compound & space group & case & method & result & experimental value \\
\hline
RbHoO2 & R-3m & at 300 K & r2SCAN & phononic part of the thermal conductivity 8.5 W m-1 K-1; isotope-pure lattice thermal conductivity (LTC) 8.6 W m-1 K-1; phonon thermal conductivity for a grain size of 100 nm 6.4 W m-1 K-1; phonon thermal diffusivity D$_{ph}$ 4.0 mm²/s; constant-volume heat capacity 2.15 MJ/(m³ K); anharmonic linewidth/frequency (heat-capacity-weighted, %) 1.8 & - \\
NaLiSiF$_{6}$ & P312 & at T = 300 K & r2SCAN & κ$_{ph}$ ∥ a 2.9 W m-1 K-1; b-direction phonon thermal conductivity k$_{ph}$ 2.9 W m-1 K-1; lattice thermal conductivity along the c axis 1.9 W m-1 K-1 & - \\
ZnBeSe$_{2}$ & Pmn2$_{1}$ & at T = 600 K & r2SCAN & phononic part of the thermal conductivity 7.9 W m-1 K-1; isotope-pure lattice thermal conductivity (LTC) 8.1 W m-1 K-1; phonon thermal conductivity for a grain size of 100 nm 4.4 W m-1 K-1; phonon thermal diffusivity D$_{ph}$ 3.9 mm²/s; constant-volume heat capacity 2.02 MJ/(m³ K); anharmonic linewidth/frequency (heat-capacity-weighted, %) 1.8 & - \\
EuMg$_{2}$Sb$_{2}$ & P$\bar{3}$m1 & at T = 300 K & r2SCAN+rVV10 & phononic part of the thermal conductivity 6.3 W m-1 K-1; isotope-pure lattice thermal conductivity (LTC) 6.5 W m-1 K-1; phonon thermal conductivity for a grain size of 100 nm 4.1 W m-1 K-1; phonon thermal diffusivity D$_{ph}$ 4.7 mm²/s; constant-volume heat capacity 1.36 MJ/(m³ K); anharmonic linewidth/frequency (heat-capacity-weighted, %) 0.77 & thermal conductivity 3.7 W/(m K) (polycrystal, 304 K, less the electrons' part) \\
CsYZnTe$_{3}$ & Cmcm & at T = 300 K & r2SCAN+rVV10 & κ$_{ph}$ ∥ a 1.9 W m-1 K-1; b-direction phonon thermal conductivity k$_{ph}$ 0.55 W m-1 K-1; lattice thermal conductivity along the c axis 1.2 W m-1 K-1 & - \\
Sr2TeF2 & I4/mmm & at 300 K & r2SCAN & phononic part of the thermal conductivity 4.0 W m-1 K-1; isotope-pure lattice thermal conductivity (LTC) 4.1 W m-1 K-1; phonon thermal conductivity for a grain size of 100 nm 3.0 W m-1 K-1; phonon thermal diffusivity D$_{ph}$ 2.4 mm²/s; constant-volume heat capacity 1.70 MJ/(m³ K); anharmonic linewidth/frequency (heat-capacity-weighted, %) 2.0 & - \\
LiGdP4O12 & C2/c & at 300 K & r2SCAN & κ$_{ph}$ ∥ a 3.1 W m-1 K-1; b-direction phonon thermal conductivity k$_{ph}$ 2.8 W m-1 K-1; lattice thermal conductivity along the c axis 2.7 W m-1 K-1 & - \\
La(CN$_{2}$)Cl & P2$_{1}$/m & at T = 300 K & r2SCAN & κ$_{ph}$ ∥ a 4.0 W m-1 K-1; b-direction phonon thermal conductivity k$_{ph}$ 4.2 W m-1 K-1; lattice thermal conductivity along the c axis 2.8 W m-1 K-1 & - \\
Cu$_{2}$Al$_{2}$Se$_{3}$S & C2 & at T = 600 K & r2SCAN & phononic part of the thermal conductivity 2.6 W m-1 K-1; isotope-pure lattice thermal conductivity (LTC) 2.6 W m-1 K-1; phonon thermal conductivity for a grain size of 100 nm 1.5 W m-1 K-1; phonon thermal diffusivity D$_{ph}$ 1.3 mm²/s; constant-volume heat capacity 1.95 MJ/(m³ K); anharmonic linewidth/frequency (heat-capacity-weighted, %) 5.9 & - \\
ScRhF6 & R-3 & at 300 K & r2SCAN & κ$_{ph}$ ∥ a 7.2 W m-1 K-1; b-direction phonon thermal conductivity k$_{ph}$ 7.2 W m-1 K-1; lattice thermal conductivity along the c axis 11 W m-1 K-1 & - \\
chalcopyrite copper indium diselenide & - & at T = 300 K & r2SCAN & κ$_{ph}$ ∥ a 7.6 W m-1 K-1; b-direction phonon thermal conductivity k$_{ph}$ 7.6 W m-1 K-1; lattice thermal conductivity along the c axis 7.9 W m-1 K-1 & thermal conductivity 3.7 W/(m K) (chalcopyrite, 300 K), thermal conductivity 8.6 W/(m K) (chalcopyrite) \\
Sr$_{5}$TeSe$_{4}$ & I4/m & at T = 300 K & r2SCAN+rVV10 & phononic part of the thermal conductivity 7.6 W m-1 K-1; isotope-pure lattice thermal conductivity (LTC) 7.8 W m-1 K-1; phonon thermal conductivity for a grain size of 100 nm 5.0 W m-1 K-1; phonon thermal diffusivity D$_{ph}$ 6.0 mm²/s; constant-volume heat capacity 1.27 MJ/(m³ K); anharmonic linewidth/frequency (heat-capacity-weighted, %) 0.88 & - \\
GaAlS$_{3}$ & Cmc2$_{1}$ & at T = 300 K & r2SCAN+rVV10 & phononic part of the thermal conductivity 8.6 W m-1 K-1; isotope-pure lattice thermal conductivity (LTC) 8.7 W m-1 K-1; phonon thermal conductivity for a grain size of 100 nm 5.1 W m-1 K-1; phonon thermal diffusivity D$_{ph}$ 4.7 mm²/s; constant-volume heat capacity 1.84 MJ/(m³ K); anharmonic linewidth/frequency (heat-capacity-weighted, %) 1.7 & - \\
CrVS4 & P-6m2 & at 600 K & r2SCAN+rVV10 & phononic part of the thermal conductivity 22 W m-1 K-1; isotope-pure lattice thermal conductivity (LTC) 22 W m-1 K-1; phonon thermal conductivity for a grain size of 100 nm 14 W m-1 K-1; phonon thermal diffusivity D$_{ph}$ 9.5 mm²/s; constant-volume heat capacity 2.29 MJ/(m³ K); anharmonic linewidth/frequency (heat-capacity-weighted, %) 0.96 & - \\
MgTeO$_{4}$ & Cmmm & at T = 300 K & r2SCAN & κ$_{ph}$ ∥ a 30 W m-1 K-1; b-direction phonon thermal conductivity k$_{ph}$ 11 W m-1 K-1; lattice thermal conductivity along the c axis 50 W m-1 K-1 & - \\
EuBi2O4Br & P4/mmm & at 300 K & r2SCAN & phononic part of the thermal conductivity 7.5 W m-1 K-1; isotope-pure lattice thermal conductivity (LTC) 7.6 W m-1 K-1; phonon thermal conductivity for a grain size of 100 nm 5.3 W m-1 K-1; phonon thermal diffusivity D$_{ph}$ 3.7 mm²/s; constant-volume heat capacity 2.02 MJ/(m³ K); anharmonic linewidth/frequency (heat-capacity-weighted, %) 2.4 & - \\
MnGaAlSe$_{4}$ & I$\bar{4}$ & at T = 600 K & r2SCAN+rVV10 & phononic part of the thermal conductivity 2.9 W m-1 K-1; isotope-pure lattice thermal conductivity (LTC) 2.9 W m-1 K-1; phonon thermal conductivity for a grain size of 100 nm 1.9 W m-1 K-1; phonon thermal diffusivity D$_{ph}$ 1.8 mm²/s; constant-volume heat capacity 1.64 MJ/(m³ K); anharmonic linewidth/frequency (heat-capacity-weighted, %) 2.1 & - \\
MgCdO$_{2}$ & R$\bar{3}$m & at T = 600 K & r2SCAN & phononic part of the thermal conductivity 4.1 W m-1 K-1; isotope-pure lattice thermal conductivity (LTC) 4.2 W m-1 K-1; phonon thermal conductivity for a grain size of 100 nm 3.5 W m-1 K-1; phonon thermal diffusivity D$_{ph}$ 1.2 mm²/s; constant-volume heat capacity 3.53 MJ/(m³ K); anharmonic linewidth/frequency (heat-capacity-weighted, %) 6.2 & - \\
Sr5Au2O8 & I4/mmm & at 300 K & r2SCAN & κ$_{ph}$ ∥ a 4.4 W m-1 K-1; b-direction phonon thermal conductivity k$_{ph}$ 4.4 W m-1 K-1; lattice thermal conductivity along the c axis 5.1 W m-1 K-1 & - \\
BaSr$_{4}$O$_{5}$ & C2/m & at T = 300 K & r2SCAN & κ$_{ph}$ ∥ a 4.1 W m-1 K-1; b-direction phonon thermal conductivity k$_{ph}$ 5.0 W m-1 K-1; lattice thermal conductivity along the c axis 3.8 W m-1 K-1 & - \\
CaPtGeO$_{6}$ & P$\bar{3}$1c & at T = 300 K & r2SCAN & phononic part of the thermal conductivity 9.6 W m-1 K-1; isotope-pure lattice thermal conductivity (LTC) 9.7 W m-1 K-1; phonon thermal conductivity for a grain size of 100 nm 6.3 W m-1 K-1; phonon thermal diffusivity D$_{ph}$ 3.8 mm²/s; constant-volume heat capacity 2.49 MJ/(m³ K); anharmonic linewidth/frequency (heat-capacity-weighted, %) 1.3 & - \\
vanadium dioxide & I4/m & at T = 600 K & r2SCAN+U & κ$_{ph}$ ∥ a 4.0 W m-1 K-1; b-direction phonon thermal conductivity k$_{ph}$ 4.0 W m-1 K-1; lattice thermal conductivity along the c axis 8.9 W m-1 K-1 & - \\
Ag2Ga2Te3S & C2 & at 300 K & r2SCAN+rVV10 & κ$_{ph}$ ∥ a 0.77 W m-1 K-1; b-direction phonon thermal conductivity k$_{ph}$ 0.82 W m-1 K-1; lattice thermal conductivity along the c axis 0.72 W m-1 K-1 & - \\
SbSiTe3 & No. 148 & at 600 kelvin & r2SCAN+rVV10 & κ$_{ph}$ ∥ a 1.4 W m-1 K-1; b-direction phonon thermal conductivity k$_{ph}$ 1.4 W m-1 K-1; lattice thermal conductivity along the c axis 0.40 W m-1 K-1 & - \\
PbFCl-type neodymium oxychloride & - & at T = 600 K & r2SCAN & κ$_{ph}$ ∥ a 3.8 W m-1 K-1; b-direction phonon thermal conductivity k$_{ph}$ 3.8 W m-1 K-1; lattice thermal conductivity along the c axis 1.1 W m-1 K-1 & - \\
Sr$_{3}$AlHO$_{4}$ & I4/mcm & at T = 300 K & r2SCAN & phononic part of the thermal conductivity 2.1 W m-1 K-1; isotope-pure lattice thermal conductivity (LTC) 2.1 W m-1 K-1; phonon thermal conductivity for a grain size of 100 nm 1.8 W m-1 K-1; phonon thermal diffusivity D$_{ph}$ 0.93 mm²/s; constant-volume heat capacity 2.22 MJ/(m³ K); anharmonic linewidth/frequency (heat-capacity-weighted, %) 4.0 & - \\
Gd$_{2}$Pd$_{2}$O$_{5}$ & P4$_{2}$/m & at T = 600 K & r2SCAN & phononic part of the thermal conductivity 3.3 W m-1 K-1; isotope-pure lattice thermal conductivity (LTC) 3.3 W m-1 K-1; phonon thermal conductivity for a grain size of 100 nm 2.5 W m-1 K-1; phonon thermal diffusivity D$_{ph}$ 1.1 mm²/s; constant-volume heat capacity 3.04 MJ/(m³ K); anharmonic linewidth/frequency (heat-capacity-weighted, %) 3.2 & - \\
Li$_{6}$MoN$_{4}$ & P4$_{2}$/nmc & at T = 600 K & r2SCAN & κ$_{ph}$ ∥ a 4.8 W m-1 K-1; b-direction phonon thermal conductivity k$_{ph}$ 4.8 W m-1 K-1; lattice thermal conductivity along the c axis 4.8 W m-1 K-1 & - \\
BaMg$_{2}$Bi$_{2}$ & P$\bar{3}$m1 & at T = 300 K & r2SCAN+rVV10 & κ$_{ph}$ ∥ a 7.4 W m-1 K-1; b-direction phonon thermal conductivity k$_{ph}$ 7.4 W m-1 K-1; lattice thermal conductivity along the c axis 6.8 W m-1 K-1 & - \\
MgSiTeO6 & P-31c & at 600 K & r2SCAN & phononic part of the thermal conductivity 7.1 W m-1 K-1; isotope-pure lattice thermal conductivity (LTC) 7.2 W m-1 K-1; phonon thermal conductivity for a grain size of 100 nm 5.4 W m-1 K-1; phonon thermal diffusivity D$_{ph}$ 2.0 mm²/s; constant-volume heat capacity 3.59 MJ/(m³ K); anharmonic linewidth/frequency (heat-capacity-weighted, %) 2.3 & - \\
BaYCuSe$_{3}$ & Cmcm & at T = 600 K & r2SCAN+rVV10 & κ$_{ph}$ ∥ a 1.6 W m-1 K-1; b-direction phonon thermal conductivity k$_{ph}$ 0.80 W m-1 K-1; lattice thermal conductivity along the c axis 1.0 W m-1 K-1 & - \\
Ag$_{2}$MnCr$_{2}$S$_{6}$ & C2/m & at T = 600 K & r2SCAN & κ$_{ph}$ ∥ a 3.3 W m-1 K-1; b-direction phonon thermal conductivity k$_{ph}$ 3.2 W m-1 K-1; lattice thermal conductivity along the c axis 1.8 W m-1 K-1 & - \\